With PBE+U, we obtain for triclinic Zn2BiVO6 [P-1] a volume of 13.7 Å³/atom.
Calculations on half-Heusler MnPdSb [F-43m] with r2SCAN (remark: without LO-TO splitting) yield a highest zone-center phonon frequency of 188 cm-1.
As measured, LaH2 (Fm-3m) has a density of 5.12 g/cm³ and a = 5.658 Å (diffraction). With PBEsol, we obtain for cubic LaH2 a density of 5.354 g/cm³, a mean distance to the nearest neighbour of 2.421 Å, a lattice constant a of 5.592 Å and a mean distance from the La site to its 8 nearest neighbours of 2.421 Å.
With PBEsol, we obtain for M'-LuTaO4 [P2/c] a computed band gap of 3.99 eV.
In experiments on GeO2 (amorphous), the density is 3.638 g/cm³. Calculations on orthorhombic GeO2 [C2221] with PBE yield a density of 3.411 g/cm³, a mean distance to the nearest neighbour of 1.753 Å, a lattice constant a of 5.105 Å, a lattice constant b of 9.147 Å, a lattice constant c of 8.726 Å and a mean distance from the Ge site to its 4 nearest neighbours of 1.760 Å.
With PBE, we obtain for hexagonal WSi2 [P6/mmm] (remark: doubtful: it includes the strain energy of another functional's geometry) an energy relative to the MoSi2 type structure of 685.1 meV/atom.
With PET-OMAD-S (machine-learned potential), we obtain for TaNbVN3 [P3m1] a volume of 10.0 Å³/atom.
Calculations on TaWC2 [R-3m] (-1.2% uniaxial strain along [1-100]) with PBE yield a mean Fermi velocity of 7.460 10⁵ m/s, an energy relative to the unstrained cell of 2.323 meV/atom and a uniaxial stress, positive in tension of -5.674 GPa.
With r2SCAN, we obtain for a sheet of GeSe (remark: doubtful) an ionization energy of 6.28 eV.
Calculations on trigonal LiAgCl2 [P3m1] with PET-OMat-S (machine-learned potential) yield a volume of 24.3 Å³/atom.
With PBE, we obtain for γ′-Fe3PdN (under biaxial strain of -2.4% in the (001) plane) (remark: doubtful) an energy relative to the unstrained cell of 15.35 meV/atom.
Calculations on CaF2-type NiSi2 (-2.25% uniaxial deformation along [110]) with MACE-MPA-0 (machine-learned potential) (remark: without LO-TO splitting) yield a highest zone-center phonon frequency of 286 cm-1.
With LDA, we obtain for CuGaSe2 [P4/mmm] (-3% uniaxial strain along [001]) a density of states within about 0.2 eV of the Fermi level of 0.386 states/eV per atom and a mean Fermi velocity of 7.544 10⁵ m/s.
Calculations on KYS2 [R-3m] (on the lattice of KBiS2) with MACE-MPA-0+D3(BJ) (machine-learned potential) yield a shear modulus (Hill average) of 26.01 GPa, a Young's modulus (Hill average) of 62.66 GPa, an elastic constant C11 of 80.94 GPa, an elastic constant C12 of 17.44 GPa, an elastic constant C13 of 17.58 GPa and an elastic constant C33 of 55.66 GPa.
Calculations on hexagonal LaCu2 [P6/mmm] (under 3 GPa) with PBEsol (remark: without LO-TO splitting) yield a highest zone-center phonon frequency of 220 cm-1.
Calculations on tetragonal BaPbTi2O6 [P4/mmm] (-2.25% (001) biaxial strain, out-of-plane dimension fixed) with LAK yield a computed smallest direct gap of 2.576 eV.
With LDA (VWN), we obtain for SiSn [Pm-3m] a density of states within about 0.2 eV of the Fermi level of 0.538 states/eV per atom and a mean Fermi velocity of 14.27 10⁵ m/s.
Experiment gives unstrained NiO (rhombohedrally distorted rocksalt, antiferromagnetic, Fm-3m) an ordered moment of 1.9 μB (for Ni, 7.7 K, neutron powder diffraction). Calculations on tetragonal NiO [P42/mnm] (lattice fixed to that of ZnO) with PBEsol yield a density of states within about 0.2 eV of the Fermi level of 0.910 states/eV per atom, a spin polarisation near the Fermi level of -64.48 % and a largest spin moment on one atom of 1.474 μB.
Calculations on rhombohedral RuIr [R-3m] (lattice fixed to that of RuNi) with PBEsol yield a density of states within about 0.2 eV of the Fermi level of 0.729 states/eV per atom, a mean Fermi velocity of 8.382 10⁵ m/s, a Drude plasma energy (mean over directions) of 11.32 eV, a Drude plasma energy (in the basal plane) of 11.53 eV, a Drude plasma energy (along c) of 10.87 eV and a resistivity times mean free path, ρλ (mean over directions) of 3.631 10⁻¹⁶ Ω m².
Calculations on orthorhombic TiWN2 [Pmm2] with PET-MAD-S 1.6 (machine-learned potential) yield a volume of 9.9 Å³/atom.
With PBE+U, we obtain for orthorhombic Ag2ZnFeF7 [Ima2] a net magnetic moment of 0.00 μB/atom.
Calculations on LiBaFeF6 [P-31c] with PBE+U yield a net magnetic moment of 0.56 μB/atom.
With LDA (VWN)+SOC, we obtain for TiSnS4 [P-3m1] (on the lattice of ZrSnS4) a computed band gap of 0.28 eV.
Calculations on TaWRu3Co3 [P4mm] (-1.5% biaxial strain in the (001) plane) with optB88-vdW yield a volume of 13.0 Å³/atom.
With SevenNet-0 (machine-learned potential), we obtain for rhombohedral ordered GeZr0.5Ti0.5O3 [R3m] a lowest optical phonon at the zone centre (negative if imaginary) of 73.93 cm⁻¹.
With HSE06@PBE, we obtain for trigonal ordered WS1.75Se0.25 [P3m1] (+1% (0001) biaxial strain, out-of-plane dimension fixed) a computed band gap of 1.21 eV.
With LDA, we obtain for trigonal Au3InSn4 [P-3m1] (under biaxial strain of -1.5% in the (11-20) plane) a volume of 23.3 Å³/atom.
With r2SCAN, we obtain for cubic CsRbAgAsCl6 [F-43m] a formation energy of -1.39 eV/atom.
Calculations on orthorhombic KAlZr2O6 [Amm2] (relaxed from the Cm phase) with r2SCAN yield an energy relative to the Amm2 structure of 0.00 meV/atom.
With RPBE, we obtain for orthorhombic ordered GeHf0.5Ti0.5O3 [Pmm2] a mean electron effective mass of 0.46 m_e.
Calculations on Ba2TiSnO6 [Pmm2] (-2% biaxial strain in the (001) plane) with PBE yield a lowest optical phonon at the zone centre (negative if imaginary) of -130.5 cm⁻¹, a mean electronic relative permittivity of 5.079 and a long-wavelength refractive index (mean over directions) of 2.254.
Calculations on EuSiN2 [P3m1] with PBEsol yield a volume of 13.5 Å³/atom.